Computed values

GLLB-SC predicts that sulvanite VCu3S4 in P-43m (structure relaxed at the r²SCAN level) has a computed E_gap of 1.8 eV. In experiments on it, the optical gap is 1.3 eV (at an unstated temperature, by infrared absorption).
HSE06 hybrid DFT gives tetragonal Na3SbS4 (remark: without LO-TO splitting) a highest Γ-point phonon frequency of 402 cm⁻¹.
LAK predicts that Li2B4O7 in I4_1cd has a cell volume per atom of 9 Å³/atom. In the lab, it shows a volume of 8.85 Å³/atom (diffraction).
LAK gives stannite-type SnZnCu2Se4 a formation enthalpy of -0.5 eV/atom. Measurements on SnZnCu2Se4 (I-4) find a formation enthalpy of -392 kJ/mol (calorimetry of direct synthesis from the elements).